crystal  space group  case  measured  functional  result
SnSb (tin antimonide)  P-6m2  -  SnSb (Fm-3m): volume = 28.79 Å³/atom (diffraction)  LAK  volume 29 Å³/atom
W₃TiCN₃  P3m1  -  -  GGA-PBEsol  density 13.46 g/cm³; mean distance to the nearest neighbour 2.152 Å; lattice constant a 2.880 Å; lattice constant c 11.22 Å; mean distance from the Ti site to its 6 nearest neighbours 2.204 Å
Td-WTe₂  -  -  -  vdW-DF-C09  density of states within about 0.4 eV of the Fermi level 0.272 states/eV per atom
Y-Cr-Fe compound YCr₅Fe₇  Imm2  +1% biaxial strain parallel to (001)  -  GGA-PBEsol  magnetic moment 0.5 μB/atom